PBEsol run on face-centered cubic Ir finished: electronic DOS in a window of about ±0.2 eV centered on the Fermi energy = 0.964 states/eV per atom, average Fermi velocity = 7.569 10⁵ m/s, direction-averaged ω_p = 10.40 eV, direction-averaged resistivity scaling figure of merit (ρ_0λ) = 3.751 10⁻¹⁶ Ω m² [expt.: Ir (Fm-3m): product of resistivity and mean free path = 3.8 10⁻¹⁶ Ω m² (film, 295 K, by Fuchs' model, Fuchs-Sondheimer fit of resistivity against thickness)]
PBEsol run on VWN2 (P3m1) finished: electronic DOS in a window of about ±0.2 eV centered on the Fermi energy = 0.684 states/eV per atom, average Fermi velocity = 2.279 10⁵ m/s, spin polarization near the Fermi level = 37.26 %, highest spin moment of any atom = 0.491 μ_B
r2SCAN run on TaC (#194) finished: electronic DOS in a window of about ±0.2 eV centered on the Fermi energy = 0.399 states/eV per atom, average Fermi velocity = 6.570 10⁵ m/s
PBEsol run on CoCuAl₂ (#123) finished: electronic DOS in a window of about ±0.2 eV centered on the Fermi energy = 0.484 states/eV per atom, average Fermi velocity = 4.419 10⁵ m/s, Hill-averaged shear modulus G_H = 78.15 GPa, polycrystalline Young's modulus (Hill) = 201.3 GPa, elastic constant C11 = 231.7 GPa, elastic constant C12 = 120.6 GPa
PBE run on AuInSTe (#160), lattice fixed to that of AuGaSTe finished: electronic DOS in a window of about ±0.2 eV centered on the Fermi energy = 0.078 states/eV per atom
PBEsol run on GeHfCSn (#160) finished: electronic DOS in a window of about ±0.2 eV centered on the Fermi energy = 0.376 states/eV per atom, average Fermi velocity = 7.212 10⁵ m/s
PBE run on L12 La3In (Pm-3m), +2% biaxial strain in the (110) plane, other dimensions held finished: electronic DOS in a window of about ±0.2 eV centered on the Fermi energy = 1.521 states/eV per atom, total energy per atom referenced to zero strain = 7.186 meV atom⁻¹, mean in-plane normal stress in the tension-positive convention = 1.616 GPa
PBE+D3(BJ) run on NbWS₃Se (#156), uniaxial [112̄0] strain of -2% finished: electronic DOS in a window of about ±0.2 eV centered on the Fermi energy = 0.447 states/eV per atom, total energy per atom referenced to zero strain = 4.559 meV atom⁻¹, σ_uniaxial (tensile > 0) = -4.061 GPa
PBE run on Lu (#194) finished: electronic DOS in a window of about ±0.2 eV centered on the Fermi energy = 1.716 states/eV per atom, average Fermi velocity = 2.924 10⁵ m/s
PBEsol run on YTiO₃ (#167) finished: electronic DOS in a window of about ±0.2 eV centered on the Fermi energy = 0.414 states/eV per atom, spin polarization near the Fermi level = 67.46 %, highest spin moment of any atom = 0.733 μ_B [expt.: YTiO3 (Pnma): ordered moment = 0.753 μB (for Ti, 2 K, neutron powder diffraction)]
PBE run on TaWN (#156), lattice fixed to that of TaWC finished: electronic DOS in a window of about ±0.2 eV centered on the Fermi energy = 0.624 states/eV per atom, average Fermi velocity = 5.833 10⁵ m/s, direction-averaged ω_p = 6.952 eV, ab-plane unscreened plasma frequency = 6.566 eV, ω_p ∥ c = 7.665 eV, direction-averaged resistivity scaling figure of merit (ρ_0λ) = 6.554 10⁻¹⁶ Ω m²
TPSS run on LuInAl2As4 (P4/mmm), on the lattice of ScInAl2As4 finished: electronic DOS in a window of about ±0.2 eV centered on the Fermi energy = 0.291 states/eV per atom